Computed values

crystal, space group, system, functional, remark, result, observed
rock-salt lead monoselenide, -, -2.4% biaxial strain parallel to (110), HSE12, -, "calculated smallest direct gap 0.749 eV; energy relative to the unstrained cell 11.75 meV/atom; mean in-plane stress, positive in tension -3.431 GPa", "unstrained PbSe (rocksalt, Fm-3m): smallest direct gap 0.29 eV (300 K, direct)"
POFCl₂, "P2₁/c, #14", -, rVV10, -, volume 20.9 Å³/atom, -
Sn₂AlAg₃Sr₆, "C2, #5", [001] axis strained uniaxially by +2%, SevenNet-0 (machine-learned potential), -, volume 34.6 Å³/atom, -
AuNiTe, "F4̄3m, #216", -, PBEsol, -, energy of formation -0.01 eV/atom, -
Ga₂AsSb, "R3̄m, #166", -, PBEsol, doubtful, lattice constant c 20.08 Å, -
Zn₂CdMg₂O₅, "R3m, #160", -, HSE06, -, calculated band gap 2.41 eV, -
hafnium zirconate, "I4̄m2, #119", -1.5% biaxial strain parallel to (001), r2SCAN, -, lattice constant a 3.936 Å; lattice constant c 10.80 Å; density 6.622 g/cm³; mean distance to the nearest neighbour 2.043 Å; shortest distance from O to its first shell of neighbours 2.037 Å; longest distance from O to its first shell of neighbours 2.177 Å, -
NiAu4Ag, P4/mmm, -, r2SCAN, -, density of states within about 0.2 eV of the Fermi level 0.443 states/eV per atom, -
caesium, "R3̄m, #166", -, r2SCAN+SOC, -, "density of states within about 0.2 eV of the Fermi level 1.167 states/eV per atom; mean Fermi velocity 6.207 10⁵ m/s; Drude plasma energy (mean over directions) 3.146 eV; Drude plasma energy (in the basal plane) 3.145 eV; Drude plasma energy (along c) 3.149 eV; resistivity times mean free path, ρλ (mean over directions) 31.52 10⁻¹⁶ Ω m²", -
LiGaCl4, I-4, -, MS2, doubtful: it includes the strain energy of another functional's geometry, energy of formation -1.48 eV/atom, -
carborundum, "Imm2, #44", -, GFN1-xTB (tight binding), -, volume 12.1 Å³/atom, "SiC (27-layer polytype, R3m): volume 10.34 Å³/atom (diffraction)"
Al₄MgAs₄Se, "R3m, #160", -, r2SCAN, -, energy of formation -0.77 eV/atom, -
copper zinc tin selenide, "I4̄2m, #121", [110] axis strained uniaxially by -2.4%, GAM, -, lowest optical phonon at the zone centre (negative if imaginary) 53.16 cm⁻¹, -
wurtzite GaP, P63mc, +3% biaxial strain in the (11-20) plane, GFN1-xTB (tight binding), -, "energy relative to the unstrained cell 17.38 meV/atom; mean in-plane stress, positive in tension 3.974 GPa", -
2H-barium nickel trioxide, "P6₃/mmc, #194", [0001] axis strained uniaxially by -2%, HISS+SOC, -, "calculated smallest direct gap 3.951 eV; energy relative to the unstrained cell 5.082 meV/atom; uniaxial stress, positive in tension -6.336 GPa", -
AlRbSi, "P6̄m2, #187", -, PBEsol, -, lowest optical phonon at the zone centre (negative if imaginary) 80.54 cm⁻¹, -